Simulation summary

Ti₅ReSi₄ (P4/m) by r2SCAN -> bulk modulus 174 GPa
RbLa₃Au₂O₆ (R-3m) by HSE06 -> heat of formation -2.38 eV atom⁻¹
RbMn₂AsTe (I4mm) by r2SCAN+rVV10 -> D_calc 4.88 g/cm3, formation energy ΔEcp relative to the most competing phases -21 meV atom⁻¹, cohesive energy (E_coh) 3.43 eV atom⁻¹
NaTiSe₂ (R-3m) by r2SCAN+rVV10 (remark: the magnetic order is undecided) -> total magnetic moment per atom 0.00 μB per atom
BaNiNpN₃ (Cmcm) by r2SCAN -> total magnetic moment per atom 0.00 μB per atom
SrHgTe₂ (C2/m) by r2SCAN+rVV10 -> wavenumber of the strongest IR band 190 cm⁻¹, IR intensity of the strongest mode 184 km/mol per formula unit, total IR intensity per unit volume 3.75 km/mol per Å³, relative contribution of the strongest band to the total infrared intensity 34 %, ω_max(Γ) without LO-TO splitting 190 cm⁻¹
Fe2B2O5 (P-1) by r2SCAN -> heat of formation -1.99 eV atom⁻¹
LiVO₃ (Pnma) by HSE06 -> calculated smallest direct band-gap energy Eg,dir 4.64 eV; vs expt.: LiVO3 (C2/c): band gap = 3.1 eV (powder, 295 K, diffuse reflectance)
NiSiAs (P2₁/c) by r2SCAN -> heat of formation -0.23 eV atom⁻¹
CaAlSiH (P3m1) by PBE -> total magnetic moment per atom 0.00 μB per atom
CrO2 (Pmmn) by PBE -> heat of formation -1.79 eV atom⁻¹; vs expt.: CrO2 (P42/mnm): formation enthalpy = -598 kJ/mol (298 K)
KLaThTe₄ (I2₁2₁2₁) by r2SCAN+rVV10 -> total magnetic moment per atom 0.00 μB per atom